(H3O)In(HPO3)2 (P63mc): theory against experiment

Volume: calculated: r2SCAN+rVV10 10.77 Å³/atom | expt.: 11.31 Å³/atom (293 K, diffraction)